Simulation summary

In the lab, WN2 (R-3m) shows a volume of 13.18 Å³/atom (diffraction). r2SCAN gives tungsten dinitride in P-6m2, No. 187 a mean atomic volume of 9.5 Å3/atom.